formula & symmetry & case & method & result & expt. \\
\hline
AuBr & - & nanosheet & HSE06 & theoretical smallest direct gap 1.328 eV & - \\
IrRu₂MoO₈ & No. 47 & - & PBEsol & density of states within about 0.4 eV of the Fermi level 0.631 states/eV per atom; spin polarisation near the Fermi level 7.88 %; largest spin moment on one atom 0.476 μB & - \\
Ti₂SrBaO₆ & No. 225 & - & BLYP & volume 13 Å³/atom & - \\
h-Al₂Ti & - & +1.5% (001) biaxial strain & EAM (force field) & volume 17 Å³/atom & unstrained Al2Ti (Cmmm): volume 16.09 Å³/atom (diffraction) \\